First-principles data

- BaNi4InO7 (space group F-43m), all spins aligned parallel: WC net magnetic moment μ 0.69 μB/atom
- LiMnAs (space group P4/nmm): rSCAN net magnetic moment μ 0.00 μB/atom
- BaAg2Ga3 (space group P6/mmm): AM05 density of states within about 0.2 eV of the Fermi energy 0.349 states/eV per atom
- Y5CoAg4 (space group P4/mmm): DFT (r2SCAN) lattice parameter a 3.552 Å, unit-cell edge length c 18.23 Å, ρ 6.753 g/cm³, average nearest-neighbor distance 3.087 Å
- alpha-cristobalite SiO2 (space group P41212): DFT (PBEsol) (remark: without LO-TO splitting) top zone-centre optical mode 1185 cm⁻¹ [expt.: highest zone-centre phonon 1196 cm⁻¹ (powder, infrared spectroscopy)]
- BaCrS2 (space group P4/nmm), -1.5% biaxial strain in the (001) plane: TM density of states within about 0.2 eV of the Fermi energy 0.135 states/eV per atom, near-E_F spin polarization 69.30 %, largest local magnetic moment (spin contribution) 3.485 Bohr magnetons, ΔE vs. the undeformed cell 5.718 meV per atom, average in-plane stress (σ_xx + σ_yy)/2 (tensile > 0) -2.569 GPa
- Lu3ScSb4 (space group Pm-3m), +3% axial strain in the [111] direction: rMS-RPBEl volume per atom 27.5 Å³/atom
- CaLa3Pd2Si2 (space group P1): DFT (PBEsol) density of states within about 0.4 eV of the Fermi energy 0.807 states/eV per atom